How well do first-principles methods describe NaSr3Be3(BO3)3F4 (R3m)?

### Volume
| source | value | notes |
|---|---|---|
| measured | 11.38 Å³/atom | 93 K, diffraction |
| r2SCAN | 11.6 Å³/atom | calculated |
| HSEsol | 11.34 Å³/atom | calculated |

### Lattice constant c
| source | value | notes |
|---|---|---|
| measured | 8.309 Å | 93 K, diffraction |
| r2SCAN | 8.373 Å | calculated |

### Lattice constant a
| source | value | notes |
|---|---|---|
| measured | 10.447 Å | single crystal |
| r2SCAN | 10.51 Å | calculated |